- VNbO4 (space group Cmmm), at 4 GPa: GGA-PBEsol lattice constant a 6.535 Å, cell length b 6.621 Å, unit-cell edge length c 2.937 Å, ρ 5.432 g cm⁻³, average nearest-neighbor distance 1.957 Å, shortest V nearest-neighbour distance 1.951 Å
- MnFePtCo5 (space group Pmmm), +2% uniaxial strain along [010], other dimensions held: GGA-PBEsol density of electronic states g(E) within roughly 0.2 eV on either side of the Fermi level 1.233 states/eV per atom, spin polarization near the Fermi level -43.39 %, largest on-site spin moment 3.019 μ_B
- AgNi3InBi (space group P-6m2): PET-OMat-S (machine-learned potential) (remark: without LO-TO splitting) ω_max(Γ) 213 cm⁻¹
- Ag2GaAlO4 (space group C2/m), at 20 GPa: GGA-PBEsol lattice constant a 11.40 Å, cell length b 2.812 Å, unit-cell edge length c 4.896 Å, ρ 7.998 g cm⁻³, average nearest-neighbor distance 2.018 Å, shortest O nearest-neighbour distance 1.880 Å
- ordered Ca3Sn0.5Si0.5N (space group Fm-3m, cubic): r²SCAN calculated electronic band gap 0.00 eV
- W3VS7Se (space group P3m1, trigonal), (0001) plane strained biaxially by -1.2%: PBE+D3(BJ) out-of-plane strain normal to (0001) 0.410 %
- rhombohedral BiAlO3 (space group R3c, rhombohedral): PET-OMAD-S (machine-learned potential) atomic volume 11.0 Å3/atom
- Ga2CS (space group P3m1): LDA θ_D from elastic constants 463.2 K
- ordered CdS0.5Te0.25Se0.25 (space group P4mm, tetragonal): LDA atomic volume 23.1 Å3/atom
- SnGeSb2Te5 (space group R3m, rhombohedral): optB88-vdW (remark: doubtful: the gap is so narrow that the bands may be inverted) m_e* 0.27 m0
- Ta2Ag (space group P-3m1), on the lattice of Mo2Ag: LDA density of electronic states g(E) within roughly 0.2 eV on either side of the Fermi level 0.904 states/eV per atom, mean Fermi velocity ⟨v_F⟩ 3.722 10⁵ m/s
- ordered WS0.5Se1.5 (space group C2/m, monoclinic), (100) plane strained biaxially by +1%: MACE-MPA-0+D3(BJ) (machine-learned potential) atomic volume 20.3 Å3/atom
- Li9Ge4 (space group P63/mmc, hexagonal): PET-OMAD-S (machine-learned potential) Voigt–Reuss–Hill shear modulus 24.61 GPa, Young's modulus (Voigt–Reuss–Hill average) 59.68 GPa, second-order elastic constant C11 69.39 GPa, second-order elastic constant C12 29.03 GPa, second-order elastic constant C13 2.44 GPa, second-order elastic constant C33 105.2 GPa
- ordered Ta0.5Nb0.5P (space group Imm2, orthorhombic), (100) plane strained biaxially by +2%: WC energy relative to the unstrained structure 12.59 meV atom⁻¹, half-trace of the in-plane stress tensor (compression negative) 6.167 GPa
- HfSnS2Se2 (space group P3m1, trigonal): r2SCAN+D3(BJ) E_f -1.11 eV atom⁻¹
- KLiTe (space group P4/nmm, tetragonal), (001) plane strained biaxially by -2%: HSE03 calculated direct band gap 3.014 eV
- B2 cobalt monosilicide: SCAN (remark: without LO-TO splitting) ω_max(Γ) 262 cm⁻¹; vs experimental value: CoSi (P213): highest zone-centre phonon = 420 cm⁻¹ (single crystal, infrared reflectivity)
- MgCrO3 (space group Pm-3m): CHGNet 0.3.0 (machine-learned potential) K_0 147 GPa
- SrHfO3 (strontium hafnium oxide) (space group Imma, orthorhombic), (001) plane strained biaxially by +3%: HSE06@PBE calculated direct band gap 5.751 eV; vs experimental value: SrHfO3 (Pnma): band gap = 6.1 eV (film, spectroscopic ellipsometry)
- ZnCdHg2S2Te2 (space group P3m1), +1% biaxial strain in the (0001) plane: LDA out-of-plane strain normal to (0001) -0.761 %
- SiP2O7 (silicon diphosphate) (space group P63/m, hexagonal), (0001) plane strained biaxially by -1%: PET-OMAD-S (machine-learned potential) atomic volume 11.6 Å3/atom; vs experimental value: unstrained SiP2O7 (P21/c): volume = 11.01 Å³/atom (diffraction)
- Li4AgBr5 (space group I4/mmm, tetragonal): B3LYP calculated electronic band gap 3.32 eV
- cubic barium zirconium oxide, (001) plane strained biaxially by -3%: GGA-PBE lowest optical-branch frequency at the BZ center (negative for an imaginary mode) -54.11 cm⁻¹, mean high-frequency relative permittivity 4.870; vs experimental value: unstrained BaZrO3 (Pm-3m): electronic permittivity = 4
- rock-salt calcium monoselenide (space group Fm-3m, cubic), ε_[110] = +0.75%, uniaxial: GGA-PBEsol atomic volume 25.3 Å3/atom
- Mn2Sb (space group P4/nmm), +4.5% shear strain between [001] and [110]: GGA-PBE (remark: not the ground state) density of electronic states g(E) within roughly 0.2 eV on either side of the Fermi level 0.889 states/eV per atom, spin polarization near the Fermi level -20.18 %, largest on-site spin moment 2.908 μ_B; vs experimental value: unstrained Mn2Sb (Cu2Sb type, P4/nmm): ordered moment = 3.87 μB (for Mn, M(II) site)
- rock-salt muriate of potash (space group Fm-3m, cubic): rSCAN (remark: without LO-TO splitting) ω_max(Γ) 149 cm⁻¹; vs experimental value: highest zone-centre phonon = 145.4 cm⁻¹
- Ir2PtNiAl4 (space group Pm, monoclinic): PET-OMat-S (machine-learned potential) (remark: without LO-TO splitting) ω_max(Γ) 380 cm⁻¹
- Ta4CN (space group P312): GGA-PBE (remark: doubtful: it includes the strain energy of another functional's geometry) E_f -0.85 eV atom⁻¹
- Nd3Fe3Sb7 (space group P63/m, hexagonal): GGA-PBE lattice constant a 13.30 Å, unit-cell edge length c 4.208 Å; vs experimental value: a = 13.18, c = 4.184 Å (293 K)
- TlCu7O4 (space group C2/m, monoclinic): r²SCAN E_f -0.50 eV atom⁻¹
- ordered Cd0.25Hg0.75Se0.125S0.125Te0.75 (space group R3m, rhombohedral): PET-OMat-S (machine-learned potential) atomic volume 34.7 Å3/atom
- ordered LiCl0.75Br0.25 (space group Cmmm, orthorhombic), ε_[100] = -1%, uniaxial: GGA-PBE lowest optical-branch frequency at the BZ center (negative for an imaginary mode) 86.72 cm⁻¹